{"compound": "tetragonal LaOSe (116)", "space_group": "I4₁/acd", "method": "r²SCAN", "surface energy per unit area [J/m^2]": 0.6}
{"compound": "CrVO4-type InPO4", "space_group": "Cmcm", "experiment": "volume 11.75 Å³/atom (diffraction)", "method": "r²SCAN", "average volume per atom [Å^3/atom]": 12}
{"compound": "orthorhombic Ir₂Os₂LaSrSi₄", "space_group": "C222", "method": "Meep, on r2SCAN", "photomask dense-line image contrast [%]": 96.7, "mask's best-focus shift between two pitches [nm]": 5.4}
{"compound": "trigonal Al₂Li₆Si", "space_group": "P3̄m1", "method": "PBEsol", "G [GPa]": 33, "Young's modulus [GPa]": 77}
{"compound": "tetragonal Sn₂ZrO₆", "space_group": "P4₂/mnm", "system": "temperature: 300", "method": "Boltzmann equation in r2SCAN", "average lattice thermal conductivity at 300 K (r2SCAN) [W/(m·K)]": 25.0, "300 K lattice thermal conductivity (LTC) in the lowest-κ direction from r2SCAN Boltzmann transport calculations [W/(m·K)]": 22.71, "κL,max/κL,min at 300 K (r2SCAN, BTE)": 1.30, "mean relative phonon linewidth at 300 K (BTE, r2SCAN) [%]": 1.14, "r2SCAN BTE coherent share of κ_lat at 300 K [%]": 2.15}
{"compound": "trigonal Sb₂Te₃ (diantimony tritelluride)", "space_group": "P3̄m1", "system": "(0001) surface", "method": "r2SCAN+rVV10", "E_vac − E_VBM [eV]": 5.1}
{"compound": "triclinic WNb₉Ta₅Ba₂O₃₂", "space_group": "P1", "system": "gap: HSE06, wavelength: 248, period: 100, width: 30, height: 150", "method": "Meep, on r2SCAN with the gap of HSE06", "WGP extinction ratio at 248 nm [dB]": 15.4, "wire grid polarizer transmission (248 nm) [%]": 55}
{"compound": "tetragonal GaNi₁₄As (001)", "space_group": "P4/mmm", "method": "r²SCAN", "surface energy per unit area [J/m^2]": 1.9}